Experiment gives InYBa2Se5 (Cmc21) a band gap of 2.31 eV (powder, diffuse reflectance). G0W0 from PBE predicts that orthorhombic InYBa2Se5 (space group Cmc21) (after r2SCAN+rVV10 structural relaxation) has a theoretical smallest direct gap of 2.25 eV.
r²SCAN0 gives tetragonal potassium superoxide (space group I4/mmm) a theoretical smallest direct gap of 3.87 eV.